K2TlBr3 (010) (space group Immm), film 13.1 angstroms in thickness | HSE | γ_surf: 0.09 J/m²
InSeO3F (100) (space group P21/m), film 8.4 angstroms in thickness | HSE03 | electron affinity χ: 4.55 eV
CsCl-type RhIn (space group Pm-3m), Cd incorporated on the Rh sublattice, 1 out of 16 | optPBE-vdW (remark: doubtful: it includes the strain energy of another functional's geometry) | substitutional energy: 1.89 eV
InGaSb2 (space group Pmc21) | HSE | theoretical widest band gap in the vicinity of the Fermi level: 0.357 eV | theoretical E_gap (HOMO-LUMO): 0.357 eV; vs experiment: Ga0.5In0.5Sb (alloy, F-43m): band gap = 0.34 eV
CdGeN2, film, in (010) orientation,, film thickness ~14 Å, plane indexed on the ordered lattice, Hg replacing the outermost Cd atoms | vdW-DF3-opt2 | electron affinity χ: 5.21 eV
In3Au3PdSn2 (space group P3m1), As incorporated on the Sn sublattice (10-fold site), 1 out of 8 | GGA-PBEsol | substitutional energy: 0.65 eV
Mg2HgZn2Te5 (100) (space group Imm2), film 8.9 angstroms in thickness | HSE | mean nearest-neighbour (NN) spacing: 2.668 Å | film thickness t from the outermost nuclear positions: 7.189 Å | shortest interatomic contact: 2.597 Å
Ti6ZnSn (space group Pm-3), neutral Sn vacancy, 32-atom cell | GGA-PBEsol | mean density of states in a window of roughly ±0.4 eV centred on EF: 1.338 states/eV per atom
Zr2VFe3 (space group R-3m), Mn incorporated on the Fe sublattice, 1 out of 12 | r²SCAN (remark: doubtful) | mean density of states in a window of roughly ±0.4 eV centred on EF: 0.795 states/eV per atom | spin polarization near the Fermi level: 5.27 % | net spin magnetic moment per cell: 13.26 μB | maximum spin magnetic moment on a single atom: 2.330 μB
Ga2Ti2O7 (space group P21/c), Al incorporated on the Ga sublattice, 1 out of 8 | HSE | length of lattice vector a: 5.205 Å | cell parameter along the b axis: 9.862 Å | c-axis lattice parameter: 5.487 Å | mean dopant–neighbour distance over the 5 closest atoms: 1.868 Å | relative change in mean atomic volume: -0.675 %
LaIr2Ge2 (space group P4/nmm), neutral Ge vacancy (4-fold site), 30-atom cell | EV93 | mean density of states in a window of roughly ±0.4 eV centred on EF: 0.554 states/eV per atom
Rh4Pd (space group Immm) | r²SCAN | atomic volume: 13.9 Å3/atom
Ag2Au6Ga2Sb (space group Cm) | GGA-PBEsol | average nearest-neighbor distance around Au (CN = 8): 2.850 Å | average nearest-neighbor distance around Ag (CN = 8): 2.854 Å
RbGdSe2 (space group R-3m) | r²SCAN | atomic volume: 31.4 Å3/atom; vs experiment: volume = 30.84 Å³/atom (153 K, diffraction)
Ru3PtAl4 (space group Pmmm), Zn incorporated on the Al sublattice (next to 6 Al and 8 Ru), 1 out of 16 | GGA-PBEsol | mean density of states in a window of roughly ±0.4 eV centred on EF: 0.571 states/eV per atom
RbSiH3 (space group P21/m), (110) surface, 14.0 Å film | r²SCAN | E_vac − E_VBM: 4.25 eV